* trigonal KH$_3$PO$_4$Cl (P3): r2SCAN V/N 13 Å3/atom
* monoclinic FeRuF$_6$ (P2$_1$/c): r2SCAN+rVV10 V/N 12 Å3/atom
* tetragonal KRu$_2$P$_2$ (I4/mmm): r2SCAN+rVV10 V/N 20 Å3/atom
* tetragonal Cd$_2$GeSe$_4$ (I-4): HSEsol V/N 26 Å3/atom
* orthorhombic BaMgSi (Pnma): r2SCAN V/N 28 Å3/atom; vs experimental value: BaMgSi (P4/nmm): volume 27.88 Å³/atom (diffraction)
* monoclinic FeCrVO$_7$ (Cc): PBE V/N 28 Å3/atom
* monoclinic RbSbAsF$_7$ (P2$_1$): r2SCAN+D3 V/N 18 Å3/atom
* hexagonal CsKFe$_4$O$_7$ (P6$_3$mc): r2SCAN V/N 15 Å3/atom
* Mn3Fe (P63/mmc), no spin: PBE V/N 11 Å3/atom
* monoclinic Na$_2$ZnTiO$_4$ (P2/c): r2SCAN V/N 11 Å3/atom
* NdNi2Si2 (I4/mmm): PBE V/N 16 Å3/atom; vs experimental value: volume 15.47 Å³/atom (diffraction)
* hexagonal Ba$_2$FeAlO$_6$ (P6$_3$mc): r2SCAN+U V/N 13 Å3/atom
* monoclinic Ca$_4$FeO$_5$ (C2/m): PBE+U V/N 13 Å3/atom
* monoclinic LiAgAl$_2$S$_4$ (P2$_1$): r2SCAN+rVV10 V/N 20 Å3/atom
* melilite-type K$_2$CoV$_2$O$_7$: r2SCAN+U V/N 17 Å3/atom
* monoclinic RbNiO$_2$ (C2/m): r2SCAN+rVV10 V/N 19 Å3/atom
* tetragonal ordered LiI$_{0.25}$Cl$_{0.75}$ (I-42m): r2SCANh V/N 23 Å3/atom
* rhombohedral Ba$_2$Pd$_{12}$In$_5$ (R-3m): r2SCAN V/N 19 Å3/atom
* hexagonal CsPaF$_6$ (P6$_3$/mmc): r2SCAN V/N 33 Å3/atom
* monoclinic LiPd$_2$AlO$_6$ (C2/m): r2SCAN+rVV10 V/N 11 Å3/atom
* monoclinic BaSeO$_3$ (P2$_1$/m): HSE06 V/N 18 Å3/atom
* tetragonal SrPrVO$_4$ (I4mm): r2SCAN+U V/N 13 Å3/atom
* cubic HoTaOsIr (F-43m): PBE V/N 18 Å3/atom
* trigonal TlBiSe$_2$ (P-3m1): r2SCAN+rVV10 V/N 30 Å3/atom